Simulation summary

compound & symmetry & case & theory & result & measured \\
\hline
Rb3Y2AcSe6 & C2/m & - & r²SCAN+rVV10 & minimum Y–Se interatomic distance 2.90 angstrom; minimum Ac–Se interatomic distance 3.08 angstrom; minimum Rb–Se interatomic distance 3.34 angstrom & - \\
monoclinic Y$_2$Mg$_3$Zn$_2$ & C2/m & - & r²SCAN & unscreened Drude plasma frequency ħω_p 4.00 eV; minimum unscreened ħω_p over polarizations 3.40 eV; energy of the lowest plasmon mode 12.17 eV; plasmonic quality factor −ε$_1$/ε$_2$ at 633 nm 0.66; solar absorptance of an opaque sample 32 %; visible light transmittance of a 10 nm film 35 % & - \\
monoclinic SnW(PO$_4$)$_2$ & C2/m & - & r²SCAN+U & Sn 5s electron count per atom (filled states) 1.9; normalized first moment of the occupied Sn 5s projected density of states about the VBM -4.32 eV; Sn 5p electron count per atom (filled states) 0.8; normalized first moment of the occupied Sn 5p projected density of states about the VBM -5.13 eV; W 5d electron count per atom (filled states) 3.5; normalized first moment of the occupied W 5d projected density of states about the VBM -4.11 eV & - \\
CoV3Sb2(PO4)6 & P1 & - & r²SCAN+U & 300 K effective density of valence-band states N$_V$ 1.6e+20 cm^-3; splitting between the top valence band and the next same-spin band 0.04 eV; energy distance to the opposite-spin VBM 1.01 eV & - \\
tetragonal Sc$_{12}$In$_3$Sn & P4/mmm & - & r²SCAN & calculated bandgap energy 0.0 eV & - \\
monoclinic CaLa$_4$Ru & P2$_1$/m & - & r²SCAN & volume magnetization μ$_{0M}$ 0.015 T; spin polarization at the Fermi level -11 % & - \\
hexagonal Ti$_6$Bi$_2$As & P$\bar{6}$2m & - & r²SCAN & calculated bandgap energy 0.0 eV & - \\
tetragonal Zr$_4$IrAg & P4/mmm & - & r²SCAN & real relative permittivity (n² − k²) at 633 nm -0.57; Im(ε) at 633 nm 26 & - \\
orthorhombic Ba$_5$As$_2$O$_2$ & Ima2 & - & r²SCAN+rVV10 & bulk-to-shear modulus ratio 2.50; longitudinal sound velocity 3.61 km/s; shear wave velocity 1.85 km/s; average sound speed v$_{avg}$ 2.07 km/s; Debye temperature θ$_D$ 194 K; minimum lattice thermal conductivity 0.41 W m-1 K-1 & - \\
tetragonal CaCoIrP$_2$ & I$\bar{4}$m2 & - & r²SCAN & bulk modulus B$_0$ 118 GPa & - \\
monoclinic GaSbS$_3$ & P2$_1$/c & - & r²SCAN+rVV10 & effective electron mass in the b direction 0.71 m_0; electron effective mass m* parallel to the reciprocal axis a* 0.85 m_0; electron effective mass along [001] 2.0 m_0 & - \\
tetragonal YRh$_2$Sn & P4/mmm & - & r²SCAN & average Bader volume of Y 13.2 Å3; average Bader volume of Rh 20.1 Å3; average Bader volume of Sn 19.0 Å3 & - \\
rhombohedral K$_3$Rh$_2$O$_6$ & R$\bar{3}$ & - & r²SCAN & Rh 4d partial density of states at the Fermi level per eV per Rh atom 0.29; O 2p partial density of states at the Fermi level per eV per O atom 0.087 & - \\
orthorhombic Sr$_3$PtP$_2$ & Pnma & - & r²SCAN+rVV10 & formation energy from the elements -1.2 eV per atom & - \\
tetragonal Ca$_2$Ni$_3$CuGe$_4$ & P$\bar{4}$m2 & - & r²SCAN & unscreened Drude plasma frequency ħω_p 5.10 eV; minimum unscreened ħω_p over polarizations 4.09 eV; energy of the lowest plasmon mode 15.76 eV; plasmonic quality factor −ε$_1$/ε$_2$ at 633 nm 0.74; solar absorptance of an opaque sample 35 %; visible light transmittance of a 10 nm film 43 % & - \\
hexagonal LaPd$_3$Pt$_2$ & P6/mmm & - & r²SCAN & formation energy from the elements -0.7 eV per atom & - \\
Rb3K2US6 & C2/m & - & HSE & size of the largest magnetic moment inside any uranium atomic sphere 0.27 μ_B; size of the largest magnetic moment inside any sulfur atomic sphere 0.23 μ_B & - \\
tetragonal Mn$_3$Co$_4$Al & I4/mmm & - & r²SCAN & worst-axis resistivity scaling figure of merit ρ$_0$ × λ 30.7 ×10⁻¹⁶ Ω m²; current spin polarisation P 98 % & - \\
tetragonal SrLaBi & I4/mmm & - & r²SCAN+rVV10 & mean net atomic charge of Sr from Bader analysis 1.34 e; mean net atomic charge of La from Bader analysis 0.56 e; mean net atomic charge of Bi from Bader analysis -1.90 e & - \\
monoclinic Ti$_2$Cr$_4$Zn$_3$C$_3$ & C2/c & - & r²SCAN & density of states at the Fermi energy 0.27 per eV per atom & - \\
Sc5Si2Bi2 & Cmce & - & r²SCAN & Sc 3d electron count per atom (filled states) 1.9; band center ε_3d − E$_F$ of occupied Sc states -2.05 eV; Si 3p electron count per atom (filled states) 3.3; band center ε_3p − E$_F$ of occupied Si states -2.79 eV; Bi 6s electron count per atom (filled states) 1.7; band center ε_6s − E$_F$ of occupied Bi states -11.40 eV & - \\
orthorhombic MgHgPtO$_4$ & Imma & - & r²SCAN shifted to the HSE06 gap & static refractive index n(0) 2.32; high-frequency dielectric constant ε$_∞$ 5.38; refractive index n (λ = 589 nm) 2.44; Δn(λ → ∞) 0.259; double refraction for 589 nm light 0.296; photon energy at which the direct absorption coefficient reaches 1 μm⁻¹ 3.12 eV & - \\
Ba8IrAu2Zn & P2/m & 193Ir Mössbauer spectrum & r²SCAN & isomer shift (IS) at the Ir site relative to Ir metal 3.16 mm/s & - \\
monoclinic potassium dihydrogen phosphate & P2$_1$ & - & HSE & calculated direct band gap 7.28 eV; calculated electronic band gap E$_g$ with SOC included 7.28 eV & KH2PO4 (I-42d): band gap 6.95 eV (298 K); KH2PO4 (tetragonal paraelectric, I-42d): band gap 7.6 eV \\